Computed values

| crystal | space group | case | experimental value | functional | remark | result |
|---|---|---|---|---|---|---|
| SrTiO3 | Imma | N substituting for O (5-fold site), 4.17% N | undoped SrTiO3 (cubic perovskite, Pm-3m): band gap = 3.2 eV | HSE | doubtful | computed largest gap near EF 1.751 eV |
| GeBi2Te4 | R-3m | Y dopant on a Bi site, 25% Y substitution | undoped GeBi2Te4 (R-3m): optical gap = 0.23 eV (298 K) | TASK | - | computed largest gap near EF 1.016 eV; computed HOMO-LUMO energy gap ΔEHL 1.016 eV |
| Sc2Ge2Se5 | Cm | - | - | evGW0@r2SCAN | - | computed largest gap near EF 1.577 eV; computed HOMO-LUMO energy gap ΔEHL 1.577 eV |
| LiScSi2O6 pyroxene | C2/c | P dopant on an O site (4-fold site), 1/24 substitution | - | HSE | - | computed largest gap near EF 2.274 eV; computed HOMO-LUMO energy gap ΔEHL 2.021 eV; total spin magnetic moment of the cell 1 Bohr magnetons; maximum atom-resolved spin moment 0.382 Bohr magnetons |
| SrAcO2I | I4mm | Br substituting for I, 1 in 5 | - | r²SCAN | - | computed largest gap near EF 3.596 eV; computed HOMO-LUMO energy gap ΔEHL 3.596 eV |
| MgZn2WO6 | R3 | In substituting for Zn (3-fold site), 1 in 8 | - | HSE | - | computed largest gap near EF 3.460 eV; total spin magnetic moment of the cell 1 Bohr magnetons; maximum atom-resolved spin moment 0.171 Bohr magnetons |
| β-B3Si | - | Sn dopant on a Si site (site 2 of 2), 1/8 substitution | undoped B3Si (Imma): band gap = 2.0 eV (diffuse reflectance) | r²SCAN | - | computed largest gap near EF 1.249 eV; computed HOMO-LUMO energy gap ΔEHL 1.249 eV |
| WMoS3Se | - | neutral Se monovacancy in a sheet, supercell size: 36 atoms | - | GW (G₀W₀@PBEsol) | - | computed largest gap near EF 1.991 eV; computed HOMO-LUMO energy gap ΔEHL 1.991 eV |
| indium sulfide | Fddd | neutral S monovacancy (site 1 of 2), supercell size: 40 atoms | undoped In2S3 (β, I41/amd): band gap = 2.0 eV | HSE | - | computed largest gap near EF 1.613 eV; computed HOMO-LUMO energy gap ΔEHL 0.000 eV |
| Ba2ThCu2S5 | C2/m | Mn dopant on a Cu site, 1/6 substitution | undoped Ba2ThCu2S5 (C2/m): band gap = 1.86 eV (single crystal, single-crystal optical measurement) | PBE0 | - | computed largest gap near EF 1.295 eV; computed HOMO-LUMO energy gap ΔEHL 0.989 eV; total spin magnetic moment of the cell 4 Bohr magnetons; maximum atom-resolved spin moment 4.195 Bohr magnetons |
| ordered Mg0.25Cd0.75Te | I-42m | - | - | GGA-PBEsol | - | computed largest gap near EF 1.045 eV; computed HOMO-LUMO energy gap ΔEHL 1.045 eV |
| stannite CZTSe | - | Au dopant on a Cu site, 1/8 substitution | undoped Cu2ZnSnSe4 (kesterite, I-4): band gap = 1.0 eV (approximate value) | HSE | doubtful | computed largest gap near EF 0.497 eV |
| MgCdZnSe3 | Cm | - | - | GW (G₀W₀@PBE) | - | computed largest gap near EF 2.148 eV; computed HOMO-LUMO energy gap ΔEHL 2.148 eV |
| BeZnTe2 | Cm | Al dopant on a Zn site (site 2 of 2), 1/8 substitution | - | HSE | - | computed largest gap near EF 2.306 eV; computed HOMO-LUMO energy gap ΔEHL 0.000 eV |
| Fe3Al2Si3 | P-1 | - | band gap = 0.18 eV (polycrystal, Arrhenius plot of resistivity) | EV93 | - | computed largest gap near EF 0.330 eV; computed HOMO-LUMO energy gap ΔEHL 0.330 eV |
| NiZnGeO4 | Cmcm | S dopant on an O site (2-fold site), 1/16 substitution | - | HSE | not the ground state | computed largest gap near EF 2.820 eV; computed HOMO-LUMO energy gap ΔEHL 2.820 eV; total spin magnetic moment of the cell 8 Bohr magnetons; maximum atom-resolved spin moment 1.760 Bohr magnetons |
| trirutile-type nickel tantalate | - | Ge dopant on a Ni site, 1/4 substitution | - | r2SCAN+rVV10 | - | computed largest gap near EF 0.898 eV; computed HOMO-LUMO energy gap ΔEHL 0.683 eV |
| V2Ti2O7 | C2/m | Fe dopant on a Ti site, 1/6 substitution | - | HSE | doubtful: the run may have ended in a false, metastable or unconverged electronic or spin state | computed largest gap near EF 0.774 eV; computed HOMO-LUMO energy gap ΔEHL 0.774 eV; total spin magnetic moment of the cell 14 Bohr magnetons; maximum atom-resolved spin moment 3.116 Bohr magnetons |
| ordered TiCl1.5I1.5 | P-62m | Te dopant on an I site, 1/9 substitution | - | r2SCAN+D3(BJ) | - | computed largest gap near EF 0.412 eV; computed HOMO-LUMO energy gap ΔEHL 0.000 eV |
| TaWReS6 | - | Cl dopant on a S site (next to 1 Re and 2 W) in a sheet, 1/30 substitution | - | r²SCAN | - | computed largest gap near EF 0.706 eV; computed HOMO-LUMO energy gap ΔEHL 0.706 eV |
| LiLa2O3H | Immm | Zr dopant on a La site, 25% Zr substitution | - | r²SCAN | - | computed largest gap near EF 2.678 eV; computed HOMO-LUMO energy gap ΔEHL 0.000 eV |
| monoclinic WO3 | P21/c | Sc substituting for W (site 1 of 2), 1 in 8 | undoped WO3 (P21/c): band gap = 2.8 eV (approximate) | r²SCAN | - | computed largest gap near EF 1.265 eV; computed HOMO-LUMO energy gap ΔEHL 0.092 eV |
| K4OBr2 | I4/mmm | - | - | GW (G₀W₀@r2SCAN) | - | computed largest gap near EF 2.578 eV; computed HOMO-LUMO energy gap ΔEHL 2.578 eV |
| aluminum nitride | R3m | - | AlN (2H, P63mc): band gap = 6.2 eV (direct) | LDA | - | computed largest gap near EF 3.764 eV; computed HOMO-LUMO energy gap ΔEHL 3.764 eV |
| YSc4InN6 | Pm | - | - | OFR2 | - | computed largest gap near EF 0.676 eV; computed HOMO-LUMO energy gap ΔEHL 0.676 eV |
| In6GaP7 | Imm2 | neutral P monovacancy (site 1 of 4), supercell size: 28 atoms | - | TASK | doubtful | computed largest gap near EF 0.753 eV |
| AlAsSe3 | C2/m | neutral Al monovacancy, supercell size: 30 atoms | - | HISS | - | computed largest gap near EF 1.012 eV; computed HOMO-LUMO energy gap ΔEHL 0.548 eV; total spin magnetic moment of the cell 1 Bohr magnetons; maximum atom-resolved spin moment 0.295 Bohr magnetons |
| In5AlAs6 | R3 | - | - | DD-r2SCANH | - | computed largest gap near EF 0.890 eV; computed HOMO-LUMO energy gap ΔEHL 0.890 eV |
| MgAuF5 | P-1 | - | - | GGA-PBEsol | doubtful | computed largest gap near EF 2.444 eV |
| wakefieldite (yttrium orthovanadate) | - | - | optical gap = 4.0 eV (absorption edge, approximate) | mBEEF | - | computed largest gap near EF 3.355 eV; computed HOMO-LUMO energy gap ΔEHL 3.355 eV |
| thallium molybdate | C2 | W dopant on a Mo site, 1/4 substitution | - | HSE | - | computed largest gap near EF 4.457 eV; computed HOMO-LUMO energy gap ΔEHL 4.457 eV |
| Ba4Ti3O10 | Fmm2 | - | - | HSE | - | computed largest gap near EF 3.954 eV; computed HOMO-LUMO energy gap ΔEHL 3.954 eV |